rhombohedral Bi2Se3 (space group R-3m), -1% uniaxial strain along [11-20] | PET-OMat-S+D3(BJ) (machine-learned potential) | energy relative to the unstrained cell: 0.398 meV/atom | uniaxial stress, positive in tension: -0.474 GPa
tetragonal Sb₂CrO₂S₃ (space group I4/mmm), AFM, alternating (001) planes | PBEsol | magnetic moment: 0.00 μB per atom
rock-salt YN (space group Fm-3m), -1.5% biaxial strain in the (111) plane | HSE06 | calculated band gap: 1.00 eV; vs expt.: unstrained YN (Fm-3m): band gap = 1.5 eV
tetragonal GaScB₂N₄ (space group I4̄m2) | HSE06 | calculated band gap: 1.92 eV
monoclinic Zr₅NbC₅ (space group C2/m), -0.75% strain applied along the [001] axis | r2SCAN+D3(BJ)-ATM | volume: 13.7 Å³ per atom
BaSr2Ti3O9 (space group P4/mmm), -0.5% biaxial strain in the (100) plane | PBEsol | energy relative to the unstrained cell: 0.830 meV/atom | mean in-plane stress, positive in tension: -1.930 GPa
trigonal CuCoRhF₆ (space group P312), up-up-down magnetic order | HSE06 (remark: doubtful: the run may have ended in a false, metastable or unconverged electronic or spin state) | energy relative to the parallel start: 92.54 meV per Co atom
monoclinic Ru₂As₃P (space group Pm) | PBEsol | calculated band gap: 0.33 eV
monoclinic Y₂Ag₂ZrSnS₈ (space group C2/m) | HSE06 | mean distance from the Sn site to its 6 nearest neighbours: 2.588 Å
Cr₂GaC MAX phase | r2SCAN | bulk modulus: 205 GPa; vs expt.: bulk modulus = 188 GPa (powder, synchrotron XRD in a diamond anvil cell to 50 GPa)
rhombohedral Hf₂InN (space group R3̄m), +1% strain applied along the [112̄0] axis | MS1 | calculated band gap: 0.00 eV
orthorhombic ZnSiN₂, sheared by +3% between the [001] and [100] axes | HSE06 | mean distance to the nearest neighbour: 1.812 Å | shortest distance from Si to its first shell of neighbours: 1.730 Å | longest distance from Si to its first shell of neighbours: 1.751 Å
rhombohedral Ta₂GaSe₂ (space group R3̄m), (0001) biaxial strain, ε = +1.5% | r2SCAN+D3(BJ) | strain normal to the (0001) plane: -1.377 %
tetragonal K₅PtCuO₂ (space group P4/mmm) | HSE06 (remark: doubtful: it includes the strain energy of another functional's geometry) | formation energy: -0.60 eV per atom
hexagonal Y₃Au₂Mg₃ (space group P6̄2m), keeping the Y₃Au₂Ag₃ lattice | r2SCAN | density of states within about 0.2 eV of the Fermi level: 0.891 states/eV per atom
monoclinic CdSbS₂Cl (space group C2/m) | r2SCAN | volume: 24.3 Å³ per atom; vs expt.: CdSbS2Cl (Pnma): volume = 23.80 Å³/atom (293 K, diffraction)